With r2SCAN shifted to the HSE06 gap, we obtain for BF6K3 (#36) a refractive index in the long-wavelength limit of 1.35, an ε∞ of 1.84, a 589 nm refractive index of 1.36, a birefringence Δn at long wavelengths of 0.002, a Δn(589 nm) of 0.003 and an Abbe number (νd) of 110. Calculations on ordered Mg0.5Zn0.5Pd (#123) with DFT-r2SCAN yield a free-carrier plasma frequency of 6.21 eV, a Fermi-surface rms average of vF of 9.99 ×10⁵ m/s, a λ × ρ0 of 13.5 ×10⁻¹⁶ Ω m², a plasma frequency along the direction where it is lowest of 5.39 eV, a maximum plasma energy ħω_p of 7.58 eV and a resistivity × MFP along the best axis of 9.18 ×10⁻¹⁶ Ω m². With r2SCAN+rVV10, we obtain for Br4MgSn (#10) a V/N of 30.2 Å3/atom. Calculations on AuLa3Se7Si (#173) with r2SCAN+rVV10 yield a number of electrons in occupied 5d states per La atom of 1.8, a number of electrons in occupied 4f states per La atom of 0.2, a lanthanum 4f band centre (filled states only, valence band top at zero) of -1.29 eV, a number of electrons in occupied 5d states per Au atom of 9.5, a gold 5d band centre (filled states only, valence band top at zero) of -3.47 eV and a number of electrons in occupied 3p states per Si atom of 2.3. Calculations on Hf2P3Y (#164) with DFT-r2SCAN yield a shortest Hf–P distance of 2.62 Å and a shortest Y–P distance of 2.78 Å. Calculations on In2VCl2F2 (C2/m) with r2SCAN+U+rVV10 yield a mean net atomic charge of In from Bader analysis of 0.85 e, a mean net atomic charge of V from Bader analysis of 1.50 e, a mean net atomic charge of Cl from Bader analysis of -0.77 e and a mean net atomic charge of F from Bader analysis of -0.83 e. With r2SCAN shifted to the HSE06 gap with spin–orbit coupling, we obtain for KN2Pa (#166) a refractive index in the long-wavelength limit of 2.35, an ε∞ of 5.53, a 589 nm refractive index of 2.47, a birefringence Δn at long wavelengths of 0.369, a Δn(589 nm) of 0.442 and an Abbe number (νd) of 14. Calculations on GeV4Se8 (Imm2) with DFT-r2SCAN yield a V/N of 21.6 Å3/atom. With DFT-r2SCAN, we obtain for AuCu2Pt3 (#164) an unscreened free-electron (Drude) plasma energy of 6.93 eV, a minimum unscreened ħω_p over polarizations of 5.31 eV, a −ε1/ε2 at 633 nm of 0.70, a solar absorptivity of the opaque material of 28 %, a T_vis of a 10 nm film of 25 % and a spectral width of the hyperbolic regime of 0.00 eV. With r2SCAN+rVV10 shifted to the HSE06 gap, we obtain for C32H34N4O10 (#2) a refractive index at 30° from [001] at a wavelength of 589 nm of 1.44, a refractive index at 589 nm in a direction 21° from the a axis of 1.89 and a refractive index at 589 nm in a direction 41° from the b axis of 1.97. Calculations on Cs3CeEr3Se8 (R-3m) with r2SCAN+rVV10 (remark: 4f levels left out) yield a hull distance of 13 meV atom⁻¹ and a crystal density of 5.56 g cm⁻³. Calculations on Zr6RhSb2 (P-62m) with DFT-r2SCAN yield an ε1 at 633 nm of 1.5 and a dielectric loss factor ε″ at 633 nm wavelength of 21. Calculations on BiGaO6Te (#149) with GW (G0W0 from r2SCAN) yield a computed bandgap energy of 4.16 eV. When it is measured, the band gap is 3.49 eV (298 K, UV-vis diffuse reflectance). Calculations on LaMgSn (#129) with DFT-r2SCAN yield a shortest Mg–Sn distance of 2.97 Å and a shortest La–Sn distance of 3.38 Å. With r2SCAN+rVV10, we obtain for NaYPaS4 (Imma) a b-axis hole effective mass of 7.3 m_0. Calculations on wurtzite CdO (P63mc) with DFT-r2SCAN yield a shear modulus of 15.3 GPa, a Young's modulus of 43.7 GPa, a Poisson ratio (ν) of 0.43, a crystal density of 6.56 g cm⁻³, a bulk modulus (K) of 91.8 GPa and an AU of 0.75. As measured, CdO (Fm-3m) has a density of 8.11 g/cm³ (specific gravity). As measured, CdO (monteponite, Fm-3m) has a bulk modulus of 148 GPa (298 K, isothermal, K' fixed at 4). With DFT-r2SCAN, we obtain for Ga4IrLa2Ni3 (#115) an ε1 at 633 nm of -2.8 and a dielectric loss factor ε″ at 633 nm wavelength of 21. Calculations on BrNNd2O (#156) with DFT-r2SCAN yield a ΔE(VB1–VB2) of 0.03 eV. With r2SCAN+rVV10, we obtain for C10H16N8O3 (#80) an effective mass of holes in the a–b plane of 11 m_0 and an effective mass of holes in the c direction of 15 m_0. Calculations on C7H10B2O5 (#2) with r2SCAN+rVV10 yield a mean net atomic charge of C from Bader analysis of -0.08 e, a mean net atomic charge of H from Bader analysis of 0.29 e, a mean net atomic charge of B from Bader analysis of 2.30 e and a mean net atomic charge of O from Bader analysis of -1.39 e. Calculations on BaPdSi (#198) with DFT-r2SCAN yield an ε1 at 633 nm of 6.8 and a dielectric loss factor ε″ at 633 nm wavelength of 18. With DFT-r2SCAN, we obtain for C5Co3La4 (#12) a number of electrons in occupied 5d states per La atom of 2.0, a band center ε_5d − EF of occupied La states of -2.57 eV, a number of electrons in occupied 4f states per La atom of 0.2, a band center ε_4f − EF of occupied La states of -1.99 eV, a number of electrons in occupied 3d states per Co atom of 7.7 and a band center ε_3d − EF of occupied Co states of -1.99 eV. Calculations on LaMgO6Os (#149) with DFT-r2SCAN yield a V/N of 13.3 Å3/atom. Calculations on Bi2FrIn (#15) with r2SCAN+rVV10 yield a V/N of 40.3 Å3/atom.